[DFT-LDA] Hg3S2Se in P31m, #157, in the Cd3S2Se lattice: computed electronic band gap = 0.00 eV
[r2SCAN meta-GGA] Ag2Al2Se3S in C2: computed electronic band gap = 1.96 eV
[r2SCAN meta-GGA] delta-gallium oxide, under 6 GPa pressure: computed electronic band gap = 3.49 eV; vs experiment: Ga2O3 (C2/m) at ambient pressure: band gap 4.9 eV (direct)
[M08-SO] NaLiCdTiO4 in I-4, -1.5% biaxial strain in the (001) plane: computed electronic band gap = 6.90 eV
[r2SCAN meta-GGA] NiCo2Si3P6 in C2, #5, (010) biaxial strain, ε∥ = +2.4%, ε⊥ = 0: computed electronic band gap = 0.00 eV
[HSE06 hybrid DFT] Nb3Ta4 in P6/mmm, #191, (0001) biaxial strain, ε∥ = -3.6%, ε⊥ = 0: computed electronic band gap = 0.00 eV
[HSE06 hybrid DFT] Ga2PdAgTi2 in P-6m2, #187, under 12 GPa pressure: computed electronic band gap = 0.00 eV
[MN12-SX] Cr2Ta in Fd-3m, #227, -1% uniaxial strain parallel to [111]: computed electronic band gap = 0.00 eV
[r2SCAN meta-GGA] AuCuInGaTe4 in I-4: computed electronic band gap = 0.17 eV
[DFT (PBEsol)] Zn4CdSe5 in R3m, #160, (0001) biaxial strain, ε∥ = -2.25%, ε⊥ = 0: computed electronic band gap = 0.86 eV; vs experiment: Cd0.2Zn0.8Se (alloy, zincblende, F-43m): band gap 2.37 eV (film, 300 K, spectroscopic ellipsometry)
[HSE06 hybrid DFT] Ga2AlInP4 in Pmm2, #25: computed electronic band gap = 2.18 eV
[r2SCAN meta-GGA] ZrAu2Al in Immm: computed electronic band gap = 0.00 eV
[TM] cubic SRO: computed electronic band gap = 0.00 eV; vs experiment: SrRuO3 (Pnma): band gap 0 eV (a metal, no gap)
[rMGGAC] KMgP in P4/nmm: computed electronic band gap = 2.95 eV
[HSE06 hybrid DFT] TaTl2KO4 in Cm, #8, biaxial ε∥ = -1.5%, (001) plane: computed electronic band gap = 3.82 eV
[HSE06 hybrid DFT] Ag2Sr2AsPO8 in Amm2, #38: computed electronic band gap = 3.41 eV